Simulation summary

Nb₂Ti₂MoWCo₂ (Pma2, orthorhombic) (2/2 superlattice) was studied in r2SCAN, where its DOS within ~0.4 eV of EF equals 0.850 states/eV per atom.
Within HSE06, Nb₂Ta₂Co₆AgIr (R3m, rhombohedral) (1/1 superlattice) is found to have a DOS within ~0.4 eV of EF of 0.561 states/eV per atom.
Within r²SCAN+SOC, the Nb-Pt compound NbPt₃ (I4/mmm, tetragonal) is found to have a DOS within ~0.4 eV of EF of 0.522 states/eV per atom.
Within LDA, calcium copper bismuth antimonide (Ca₂Cu₂BiSb) (P4̄m2, tetragonal) (1/1 superlattice) is found to have a DOS within ~0.4 eV of EF of 0.084 states/eV per atom.
tantalum vanadium silicide (TaVSi₄) (P4/mmm, tetragonal) (1/1 superlattice) was studied in LAK, where its DOS within ~0.4 eV of EF equals 0.312 states/eV per atom.
Within PBEsol, CuPdAu₂Ni₂Sn₄ (P3m1, trigonal) (2/2 superlattice) is found to have a DOS within ~0.4 eV of EF of 0.363 states/eV per atom.
Within LAK, TaTiCo₂Pt₂Al₂ (Pmm2, orthorhombic) (1/1 superlattice) is found to have a DOS within ~0.4 eV of EF of 0.684 states/eV per atom.
Within MS-B86bl, ordered Hf₀.₅Ti₀.₅Cr₂ (F4̄3m, cubic) (1/1 superlattice) is found to have a DOS within ~0.4 eV of EF of 0.685 states/eV per atom.
Fe4Co2MnNi (Pmmm) (1 + 1 superlattice) was studied in LDA (remark: doubtful), where its DOS within ~0.4 eV of EF equals 1.449 states/eV per atom, its spin polarisation near the Fermi level equals 6.36 % and its highest spin moment of any atom equals 1.781 μB.
Within WC, the Ti-Au compound TiAu₂ (P6/mmm, hexagonal) is found to have a DOS within ~0.4 eV of EF of 0.719 states/eV per atom.
Within r2SCAN, strontium iridium rhodium boride (SrIrRhB₂) (P2/c, monoclinic) (2/2 superlattice) is found to have a DOS within ~0.4 eV of EF of 0.193 states/eV per atom.
Within HSE06+D3(BJ), Zr₄S₅Se₂Te (P3m1, trigonal) is found to have a DOS within ~0.4 eV of EF of 0.183 states/eV per atom.
titanium cobalt antimonide (Ti₂CoSb) (P2₁/m, monoclinic) was studied in HSE06, where its DOS within ~0.4 eV of EF equals 0.434 states/eV per atom.
Within r2SCAN, CaYS2 (P4/mmm) is found to have a DOS within ~0.4 eV of EF of 0.278 states/eV per atom.
Within BEEF-vdW, the Nb-Ta-Co-Ag compound NbTaCo₃Ag (R3m, rhombohedral) is found to have a DOS within ~0.4 eV of EF of 1.476 states/eV per atom.
LaCd3 (Fm-3m) was studied in r2SCAN, where its DOS within ~0.4 eV of EF equals 0.375 states/eV per atom.
WPt2Co (Cmcm) was studied in r2SCAN, where its DOS within ~0.4 eV of EF equals 0.841 states/eV per atom, its spin polarisation near the Fermi level equals -17.00 % and its highest spin moment of any atom equals 1.573 μB.
Within rev-vdW-DF2, 1T-manganese diselenide is found to have a DOS within ~0.4 eV of EF of 0.596 states/eV per atom, a spin polarisation near the Fermi level of -24.40 % and a highest spin moment of any atom of 2.771 μB. As measured, MnSe2 (pyrite, Pa-3) has an ordered moment of 5 μB (for Mn).
Within MS-B86bl, SrAgAu4 (P-6m2) is found to have a DOS within ~0.4 eV of EF of 0.353 states/eV per atom.
gallium (Cmcm, orthorhombic) was studied in r2SCAN, where its DOS within ~0.4 eV of EF equals 0.316 states/eV per atom.
barium gold phosphide (BaAuP) (I4̄m2, tetragonal) was studied in r²SCAN+SOC, where its DOS within ~0.4 eV of EF equals 0.221 states/eV per atom.
Within PBEsol, W4Cr (R-3m) is found to have a DOS within ~0.4 eV of EF of 0.593 states/eV per atom.
ordered CoSi₀.₅Ge₀.₅ (Pm, monoclinic) (4/4 superlattice) was studied in r2SCAN, where its DOS within ~0.4 eV of EF equals 0.540 states/eV per atom.
BaPd2Ga (R-3m) was studied in r2SCAN, where its DOS within ~0.4 eV of EF equals 0.446 states/eV per atom.
Within r2SCAN, orthorhombic MnCoGe is found to have a DOS within ~0.4 eV of EF of 0.315 states/eV per atom, a spin polarisation near the Fermi level of 13.67 % and a highest spin moment of any atom of 3.572 μB. In the lab, it shows an ordered moment of 3.54 μB (for Mn, 1.2 K, neutron powder diffraction).
gold difluoride (Immm, orthorhombic) was studied in rev-vdW-DF2, where its DOS within ~0.4 eV of EF equals 0.346 states/eV per atom.
the V-W-Ni compound VWNi₈ (Pmmm, orthorhombic) (1/1 superlattice) was studied in PBEsol (remark: doubtful: the average over energy may be far from the value at the Fermi level itself, and can even change the other way), where its DOS within ~0.4 eV of EF equals 1.391 states/eV per atom.
the La-Pt-Cu-Zn compound LaPtCuZn₂ (P4/nmm, tetragonal) was studied in mBEEF, where its DOS within ~0.4 eV of EF equals 0.549 states/eV per atom.
Y2RuZnC (P4/mmm) was studied in r²SCAN+SOC, where its DOS within ~0.4 eV of EF equals 0.335 states/eV per atom.
the Ba-Ca-Mg-Cd compound Ba₂Ca₂Mg₃Cd (Cmm2, orthorhombic) (2/2 superlattice) was studied in r²SCAN+SOC, where its DOS within ~0.4 eV of EF equals 0.845 states/eV per atom.
Within LAK, Ir4In3Pb3 (P2/m) (1 + 1 superlattice) is found to have a DOS within ~0.4 eV of EF of 0.404 states/eV per atom.
Within WC, the Mo-Ni compound MoNi₃ (P6₃/mmc, hexagonal) is found to have a DOS within ~0.4 eV of EF of 1.083 states/eV per atom.